Simulation summary

L12 Fe₃Pt(111) slab (Pm3̄m, #221), 4.3 Å film
functional: r2SCAN meta-GGA
magnetic moment per atom: 2.5 μB/atom

NiH (Fm-3m), (001) surface, 5.5 Å film
functional: MACE-MPA-0 (machine-learned potential)
E_surf: 2.4 J m⁻²

K₅Cl₃Br₂(112̄0) slab (R3̄m, #166), 6.8 Å film
functional: DFT (PBEsol)
ionization energy: 5.5 eV

WMoSe₄ (Pmmn, #59), sheet, 1 layer
functional: revPBE
ionization energy: 5.1 eV

Nb₂O₅ (niobium(V) oxide) (Pmmn, #59)
functional: HSE06@PBE
calculated energy band gap: 4.1 eV
measured: Nb2O5 (U3O8 type): band gap 3.3 eV

monoclinic ZrO2 (P21/c), (010) surface, 10.5 Å film
functional: DFT (PBE)
E_surf: 2.2 J m⁻²
measured: ZrO2 (monoclinic, P21/c): mean surface energy 1.9 J/m² (surface enthalpy, derived from calorimetric data)

MnP-type PtGe (Pnma), (010) surface, 9.2 Å film
functional: DFT (PBEsol)
DOS within ~0.2 eV of EF: 0.452 states/eV per atom

SC16 gallium arsenide
functional: DFT-LDA
calculated energy band gap: 0.0 eV
measured: GaAs (ZnS type, F-43m): band gap 1.35 eV (298 K)

Mg2Hg (Pnma), Sn substituting for Hg, 1 in 8
functional: DFT-LDA
remark: doubtful: it includes the strain energy of another functional's geometry
substitution energy: 0.8 eV

InAl2N3 (Cmc21), (110) surface, 4.9 Å film
functional: PW91
EA: 3.9 eV

CoCu₂ (P3̄m1, #164)
functional: revPBE
remark: without LO-TO splitting
highest Γ-point phonon frequency: 222 1/cm

Mg₅ZnS₆ (Cmmm, #65), neutral Mg monovacancy (V_Mg) (site 3 of 3), 24-atom cell, from the pure elements
functional: DFT (PBEsol)
E_form: 5.1 eV

La6YLuO12 (R-3)
functional: DFT (PBE)
remark: doubtful
hole effective mass (harmonic mean over directions): 2.342 m₀

Zn4Te3Se (P-43m)
functional: rev-vdW-DF2
electron band mass: 0.07 m₀

Zr3Al (P63/mmc), (0001) surface, 5.0 Å film
functional: DFT (PBEsol)
work function: 4.0 eV

AuCu₄(101̄1) slab (R3̄m, #166), 4.6 Å film
functional: r2SCAN+rVV10
remark: doubtful: it includes the strain energy of another functional's geometry
E_surf: 1.6 J m⁻²
measured: Cu0.8Au0.2 (alloy): mean surface energy 1.16 J/m² (1123 K)

Ca₂Au₂Pb (P4/mbm, #127)
functional: PET-OMAD-S (machine-learned potential)
volume: 24 Å³/atom
measured: volume 24.72 Å³/atom (293 K, diffraction)

ScVMnCo(110) slab (P4mm, #99), 6.2 Å film
functional: DFT (PBEsol)
remark: doubtful
work function: 4.1 eV

BaSrTiSnO6 (Pmm2)
functional: MACE-MPA-0 (machine-learned potential)
remark: doubtful: the cell and its end members may not have kept one structure
ΔE_mix vs. P4mm Ba₂TiSnO₆ and P4mm Sr₂TiSnO₆: 3.546 meV per atom

Na₂LiGaAs₂ (Cmce, #64)
functional: HSE06 hybrid DFT
calculated largest energy gap near the Fermi level: 1.371 eV
calculated ε(lowest unoccupied) − ε(highest occupied): 1.371 eV

rock-salt aluminum nitride(001) slab, 22.2 Å film
functional: DFT-LDA
calculated energy band gap: 3.4 eV
measured: bulk AlN (2H, P63mc): band gap 6.2 eV (direct)

Sr₂ZrTiO₆ (I4/m, #87), Y incorporated on the Zr sublattice (Y_Zr), 1 in 4
functional: DFT (PBEsol)
unit cell dimension a: 5.682 angstrom
length of lattice vector c: 8.054 angstrom
average nearest-neighbor distance at the 6-coordinate dopant site: 2.188 angstrom
relative change in mean atomic volume: 1.892 %

NbAsP (C2/m), (100) surface, 16.1 Å film
functional: PET-OMat-S+D3(BJ) (machine-learned potential)
E_surf: 1.8 J m⁻²

theta-aluminum oxide
functional: HSE06@PBE
calculated energy band gap: 6.5 eV
measured: band gap 7.4 eV (θ)